{"compound": "Ge3N4", "space_group": "I-43d, #220", "system": "under uniaxial strain of +2.4% in the [110] direction", "method": "GGA-PBEsol", "volume [Å³/atom]": 11}
{"compound": "ordered BaHf0.25Zr0.25Ti0.5O3", "space_group": "I4/mmm, #139", "method": "GGA-PBEsol", "volume [Å³/atom]": 14}
{"compound": "EuAl2Si2", "space_group": "P-3m1, #164", "system": "under uniaxial strain of +0.5% in the [0001] direction", "method": "GGA-PBE", "volume [Å³/atom]": 21, "lab value": "unstrained EuAl2Si2 (P-3m1): volume = 21.98 Å³/atom (293 K, diffraction)"}
{"compound": "Cs2NiF4", "space_group": "I4/mmm", "method": "PBE+U", "volume [Å³/atom]": 19}